compound & symmetry & system & functional & remark & result & expt. \\
\hline
orthorhombic Cd3BeSeTe3 & Amm2 & - & HSE12s & - & calculated band gap 1.9 eV & - \\
hexagonal Bi2FeZr6 & P-62m & - & PBEsol & - & elastic constant C33 179.7 GPa; elastic constant C44 71.15 GPa; Poisson's ratio (Hill average) 0.280; longitudinal speed of sound in a polycrystal 4.679 km/s; transverse speed of sound in a polycrystal 2.587 km/s; elastic Debye temperature 309.2 K & - \\
tetragonal Cr5Ta3 & P4/mmm & on the lattice of V3Cr5 & LAK & - & density of states within about 0.2 eV of the Fermi level 0.506 states/eV per atom & - \\
tetradymite (Bi2Te2S) & R-3m & - & GW (G0W0@r2SCAN) & - & calculated band gap 0.7 eV & band gap 0.22 eV (polycrystal, from the Seebeck coefficient against temperature) \\
trigonal Al2Ca2Te5 & P-3m1 & +1.6% biaxial strain in the (0001) plane, other dimensions held & HSE03 & - & calculated smallest direct gap 0.775 eV & - \\
rhombohedral Nb5Ta3 & R32 & - & LAK & doubtful: it includes the strain energy of another functional's geometry & energy of formation 0.1 eV per atom & - \\
CoCu4In & F-43m & +1.6% biaxial strain in the (001) plane & r²SCAN & doubtful: the average over energy may be far from the value at the Fermi level itself, and can even change the other way & density of states within about 0.2 eV of the Fermi level 0.822 states/eV per atom & - \\
tetragonal Al2NiCo & P4/mmm & - & r²SCAN & - & energy of formation -0.6 eV per atom & - \\
orthorhombic Ni4PdCo2Mn & Pmmm & - & MACE-MPA-0 (machine-learned potential) & - & bulk modulus 176 GPa & - \\
monoclinic P4S9 (tetraphosphorus nonasulfide) & P21/c & +2% uniaxial strain along [100], other dimensions held & r2SCAN+D3(BJ) & - & mean distance to the nearest neighbour 2.016 Å; shortest distance from S to its first shell of neighbours 1.912 Å; longest distance from S to its first shell of neighbours 2.117 Å & - \\
triclinic C8H26Al2N4 & P-1 & +2% biaxial strain in the (001) plane, other dimensions held & HSE06+D3 & - & calculated band gap 5.0 eV & - \\
rhombohedral CuCo7Nb3Ti & R3m & -1.5% uniaxial strain along [11-20] & PBEsol & doubtful: this method may have relaxed the cell to another structure than the given one & density of states within about 0.4 eV of the Fermi level 1.387 states/eV per atom; energy relative to the unstrained cell 2.517 meV/atom & - \\